Calculated properties

According to PBE, tetragonal LuY$_2$O$_4$Cl (P4/mmm, No. 123) (P = 6 GPa) has a unit cell dimension a of 3.801 angstrom, a lattice constant c of 8.474 angstrom, a mass density of 6.132 g/cm³, an avg. NN distance r$_{NN}$ of 2.299 angstrom, a shortest O nearest-neighbour distance of 2.125 angstrom and a maximum first-shell O–neighbour separation r$_{max}$ of 2.316 angstrom.
According to PBE+D3(BJ), trigonal Sn$_3$S$_4$Se$_2$ (P$\bar{3}$m1, No. 164) has an incompressibility of 35 GPa.
According to MEAM (force field), tetragonal MnFeNi (I4mm, No. 107) has an incompressibility of 161 GPa.
According to r2SCAN, orthorhombic TaWSi$_4$ (Cmmm, No. 65) has a heat of formation of -0.33 eV per atom.
According to LDA, MgZnO2 (P-4m2) (+3.6% shear strain between [100] and [001]) has a strain energy E$_s$ of 3.396 meV/atom and a shear stress τ of 2.640 GPa.
According to r2SCAN, tetragonal ordered Hf$_{0.2}$Ti$_{0.8}$N (I4/m, No. 87) (under biaxial strain of -4.5% in the (100) plane) has a density of states within about 0.2 eV of the Fermi energy of 0.388 states/eV per atom, a strain energy E$_s$ of 91.27 meV/atom and an average in-plane stress (tensile positive) of -35.27 GPa.
According to PBE, Ag3CuSn4 (P-3m1) has an incompressibility of 64 GPa.
According to PBE0@PBE, rock-salt CsCl (Fm$\bar{3}$m, No. 225) (P = 6 GPa) has a calculated band gap of 6.92 eV. In the lab, CsCl (Pm-3m) at ambient pressure shows a band gap of 8.3 eV.
According to LDA, cubic ordered In$_{0.75}$Ga$_{0.25}$Sb (P$\bar{4}$3m, No. 215) has a cell volume per atom of 32.2 A^3/atom.
According to PET-OMat-S (machine-learned potential), tetragonal ZrMoN$_2$ (P4/mmm, No. 123) has an elastic stiffness constant C$_{44}$ of 46.24 GPa, a VRH Poisson's ratio of 0.349, a polycrystalline longitudinal sound velocity of 6.990 km/s, a transverse sound velocity v$_t$ of the polycrystalline aggregate of 3.365 km/s and an elastic Debye temperature θ$_D$ of 504.7 K.
At the PET-OMat-S (machine-learned potential) level, huntite-type LaFe$_3$B$_4$O$_{12}$ (under biaxial strain of +0.75% in the (0001) plane) (remark: not the ground state) shows a cell volume per atom of 10.6 A^3/atom. Experiment gives unstrained LaFe3B4O12 (R32) a volume of 10.09 Å³/atom (diffraction).
According to PBE, monoclinic RhCo$_4$Ni (Cm, No. 8) (under biaxial strain of +3% in the (001) plane) has a cell volume per atom of 11.9 A^3/atom.
According to r2SCAN, rhombohedral ordered YSc$_{0.5}$In$_{0.5}$N$_2$ (R3m, No. 160) has a m$_h$* (harmonic average over directions) of 0.445 m_e.
At the PBEsol level, Ba2LaNbO6 (C2/m) (-3% biaxial strain in the (100) plane) shows a maximum first-shell La–neighbour separation r$_{max}$ of 2.444 angstrom and an ε$_⊥$ (normal to the (100) plane) of 2.433 %.
According to HSE06@PBE, beta-GaSe (P63/mmc) has a calculated band gap of 1.72 eV. Experiment gives GaSe (P63/mmc) a band gap of 2.0 eV.
According to r2SCAN, In2AlAs2Sb (Imm2) has a cell volume per atom of 28.7 A^3/atom.
At the LDA (VWN) level, hexagonal GdCuPb (P6$_3$/mmc, No. 194) (remark: doubtful) shows a density of states within about 0.2 eV of the Fermi energy of 0.527 states/eV per atom and a spin polarization ratio near the Fermi energy of -34.32 %.
According to PBE, orthorhombic ordered Cd$_{0.25}$Hg$_{0.75}$S$_{0.75}$Te$_{0.25}$ (Pmm2, No. 25) has a heat of formation of -0.06 eV per atom.
According to LDA, monoclinic Ti$_2$CoCu (P2$_1$/m, No. 11) has a unit cell dimension a of 6.106 angstrom, a b of 3.012 angstrom, a lattice constant c of 6.416 angstrom, a mass density of 6.975 g/cm³, an avg. NN distance r$_{NN}$ of 2.396 angstrom and a cell angle beta (conventional cell) of 118.3 degrees.
At the PBE level, wüstite (FeO) shows a cell volume per atom of 10.0 A^3/atom. Experimentally, it has a volume of 10.12 Å³/atom (298 K, diffraction).
At the PBEsol level, B2 MnPd (Pm$\bar{3}$m, No. 221) (remark: not the ground state) shows a N(E$_F$) of 0.594 states/eV per atom, a spin polarization ratio near the Fermi energy of -54.15 % and a maximum spin magnetic moment on a single atom of 3.771 Bohr magnetons. Measurements on MnPd (P4/mmm) find an ordered moment of 4.4 μB (for Mn, neutron diffraction).
According to r2SCAN, MoMnCdAl9 (P-6m2) has a calculated band gap of 0.00 eV.
At the PBE level, hexagonal MgY$_2$GeS$_6$ (P$\bar{6}$m2, No. 187) (P = 4 GPa) shows a unit cell dimension a of 4.175 angstrom, a lattice constant c of 14.80 angstrom, a mass density of 3.472 g/cm³, an avg. NN distance r$_{NN}$ of 2.464 angstrom, a shortest Ge nearest-neighbour distance of 2.345 angstrom and a maximum first-shell Ge–neighbour separation r$_{max}$ of 2.410 angstrom.
At the PBEsol level, monoclinic YSc$_4$In$_2$N$_7$ (Cm, No. 8) (uniaxially strained by +2.4% along [010]) shows a maximum first-shell In–neighbour separation r$_{max}$ of 2.399 angstrom and a ⟨ε$_⊥$⟩ of -0.493 %.
According to PBEsol, O₆RuSnSr₂ (I4/m, tetragonal) has a cell volume per atom of 12.7 A^3/atom.
At the SevenNet-0 (machine-learned potential) level, Be4CdS5 (I-4m2) shows an elastic stiffness constant C$_{44}$ of 28.65 GPa, a VRH Poisson's ratio of 0.325, a polycrystalline longitudinal sound velocity of 6.247 km/s, a transverse sound velocity v$_t$ of the polycrystalline aggregate of 3.178 km/s and an elastic Debye temperature θ$_D$ of 417.5 K.
According to PBE, monoclinic ordered Hf$_{0.5}$Zr$_{0.5}$Se$_2$ (Pc, No. 7) (under biaxial strain of -1% in the (010) plane) has a calculated min. direct gap of 0.867 eV.
At the r2SCAN level, cubic LiMg$_2$Pt (Fm$\bar{3}$m, No. 225) (remark: without LO-TO splitting) shows an ω$_{max}$(Γ) of 369 1/cm.
According to PBE, rhombohedral Sr$_2$N (R$\bar{3}$m, No. 166) (uniaxially strained by +1% along [0001]) has a density of states within about 0.2 eV of the Fermi energy of 0.320 states/eV per atom, a mean Fermi velocity ⟨v$_F$⟩ of 4.673 10⁵ m/s, a strain energy E$_s$ of 0.388 meV/atom and a uniaxial stress (tension positive) of 0.411 GPa.
According to LDA, cubic In$_3$Au (Fm$\bar{3}$m, No. 225) has a heat of formation of 0.01 eV per atom.
At the LDA level, cubic Mn$_3$Ge (Pm$\bar{3}$m, No. 221) shows a heat of formation of 0.02 eV per atom.
At the PBEsol level, HfTaCN (P3m1) (on the lattice of HfWCN) shows an avg. NN distance r$_{NN}$ of 2.222 angstrom and a ⟨d⟩ from the Ta site to its 6 NNs of 2.211 angstrom.